Simulation summary

Ga2SnGeS6 (Fdd2) by B3LYP -> E_form -0.6 eV per atom
orthorhombic α-copper(I) thiocyanate by BEEF-vdW -> a-axis length 6.836 angstrom, unit-cell parameter b 11.094 angstrom, c 7.336 angstrom [experimental value: a = 6.662, b = 10.994, c = 7.224 Å (diffraction, on the paper's own axes)]
NaBrO3 (P213) by revPBE+D3 -> C33 55.7 GPa, C44 15.2 GPa, C66 15.2 GPa [experimental value: C44 = 15.05 GPa (single crystal)]
V2GeC MAX phase by DFT (PBEsol) -> net magnetization 0.0 μ_B/atom
Al (Fm-3m) by PBEsol, at 300 K with vibrations, on the crystal relaxed again in that -> volume 17 Å^3/atom [experimental value: volume = 16.60 Å³/atom (diffraction)]
GdIn3 (Pm-3m) by BEEF-vdW (remark: in its own antiferromagnetic order) -> net magnetization 0.0 μ_B/atom
rock-salt rubidium chloride, using the r2SCAN-rVV10 relaxed structure by G0W0 and the Bethe-Salpeter equation, for the lowest exciton, which may be dark or indirect -> theoretical optical bandgap 7.24 eV [experimental value: band gap = 8.3 eV]
uraninite (urania) by DFT (PBE) -> isotropic shear modulus 87.5 GPa, aggregate Young's modulus 229 GPa, isotropic Poisson's ratio 0.309, C11 372 GPa, C12 114 GPa, C13 114 GPa [experimental value: shear modulus = 87.6 GPa (298 K, isotropic average from single-crystal elastic constants), Young's modulus = 230.5 GPa (single crystal, 298 K, Voigt-Reuss-Hill average of ultrasonic single-crystal constants), Poisson's ratio = 0.31 (fluorite, polycrystal, 298 K), C11 = 396 GPa (fluorite, single crystal), C12 = 116 GPa (fluorite, single crystal, 298 K)]
cubic Laves phase HoIr2 by revTPSS -> volume 17 Å^3/atom [experimental value: volume = 17.60 Å³/atom (diffraction)]
GdB6 (gadolinium hexaboride) (Pm-3m) by DFT (PBEsol) -> E_form -0.5 eV per atom
cubic barium stannate (Pm-3m), geometry optimized with r2SCAN by r²SCANh -> theoretical electronic band gap 2.4 eV [experimental value: band gap = 3.0 eV (perovskite, approximate)]
Y5Si3 (P6_3/mcm) by HSE06+D3 -> a-axis length 8.327 angstrom, c 6.242 angstrom [experimental value: a = 8.409, c = 6.342 Å (polycrystal, powder X-ray diffraction)]
FeB-type manganese monoboride by HSEsol -> volume 9 Å^3/atom [experimental value: volume = 8.59 Å³/atom (300 K, diffraction)]
TlCr5Se8 (C2/m), on the r2SCAN structure by HISS -> theoretical electronic band gap 1.1 eV
CaZn2 (Imma) by optB88-vdW -> C33 69.5 GPa, C44 21.5 GPa, C66 15.8 GPa
beta-K2SO4-type thallium selenate by DFT (r2SCAN) -> C33 29.4 GPa, C44 6.1 GPa, C66 8.8 GPa
B20 RuGe by AM05 -> theoretical electronic band gap 0.1 eV [experimental value: band gap = 0.15 eV (B20 cubic, ceramic, electrical resistivity)]
hübnerite (manganese tungstate) by r²SCAN0 -> C33 287 GPa, C44 67.4 GPa, C66 33.1 GPa
3C-SiC (F-43m) by r²SCAN+rVV10 -> long-wavelength transverse optical (TO) phonon frequency 801 cm^-1 [experimental value: zone-centre TO phonon = 796 cm⁻¹ (3C, bulk value)]
CeN (Fm-3m) by SCAN -> a-axis length 5.056 angstrom [experimental value: a = 5.01 Å (NaCl type, structure type probable)]
NaB3O5 (sodium triborate) (P2_1/c) by r²SCAN0 -> E_form -2.6 eV per atom [experimental value: formation enthalpy = -2299.1 kJ/mol (monoclinic, 298 K)]
Cu (Fm-3m) by optB88-vdW -> bulk elastic modulus 140 GPa [experimental value: bulk modulus = 140 GPa (fcc)]
SrMgF4 (P21) by vdW-DF2 -> a-axis length 7.639 angstrom, unit-cell parameter b 17.239 angstrom, c 7.943 angstrom, crystallographic angle β 104.96 deg
CeAl2 (Fd-3m) by r²SCAN+D3 -> volume 21 Å^3/atom [experimental value: volume = 21.74 Å³/atom (diffraction)]